Calculated properties

Compound, Symmetry, Case, Theory, Remark, Result, experiment
Ti4Bi2Sb5As, Amm2, "+2.4% biaxial strain in the (010) plane, other dimensions held", DFT (PBEsol), -, softest optical mode frequency at q = 0 (negative if unstable) 60.29 cm-1, -
In2PBi, "R3m, #160", same cell size and shape as In2PSb, r2SCAN meta-GGA, "doubtful: differences from other cells or methods may come from unequal k-meshes, smearings or other settings; without LO-TO splitting", maximum zone-center phonon frequency (no LO-TO splitting) 324 cm-1, -
Cs2GeSeTe, P21/m, -, DD-RSH-CAM, -, calculated Eg 1.8 eV, -
Zn2GaAl3O8, R-3m, +2.4% biaxial strain in the (0001) plane, r²SCAN+D4, -, mean atomic volume 10 Å3/atom, -
Ti2Ru3Al, "P4/mmm, #123", "(001) biaxial strain, ε = +3.6%", SevenNet-l3i5 (machine-learned potential), -, E(ε) − E(0) 42.62 meV per atom; mean in-plane stress (negative in compression) 12.53 GPa, -
Ta2PdSi2, Immm, -, r²SCAN+SOC, -, electronic DOS in a window of about ±0.2 eV centered on the Fermi energy 0.237 states/eV per atom, -
Zr3HfTi2Ge2Si, "Amm2, #38", -, PET-OMat-S (machine-learned potential), -, mean atomic volume 19 Å3/atom, -
LaZrAs, "P4/nmm, #129", -, HSE06 hybrid DFT, -, K0 83 GPa, -
Ag2CuAl3, "Cmmm, #65", -, r2SCAN meta-GGA, -, ρ 6.492 g/cc; mean NN distance 2.724 Å; a 4.009 Å; lattice parameter b 11.98 Å; unit cell dimension c 3.837 Å; average nearest-neighbor distance at the 14-coordinate Ag site 2.954 Å, -
BaMn2SbAs, "I4mm, #107", -, HSE06 hybrid DFT, not the ground state; doubtful: it relaxed to a cell whose proportions differ from the given one's by over 8%, stiffness matrix element C13 23.72 GPa; stiffness matrix element C33 52.85 GPa; stiffness matrix element C44 10.65 GPa; maximum site-projected spin moment 4.566 Bohr magnetons; Poisson's ratio (Hill) 0.297; polycrystalline longitudinal sound velocity 3.430 km s⁻¹, -
anatase titanium(IV) oxide, "I41/amd, #141", +1.6% [001] uniaxial strain, Buckingham (force field), -, mean atomic volume 11 Å3/atom, "unstrained TiO2 (I41/amd): volume 11.35 Å³/atom (298 K, diffraction)"
Au4Si, "Im-3m, #229", -, PET-MAD-S 1.6 (machine-learned potential), -, formation enthalpy 0.0 eV per atom, -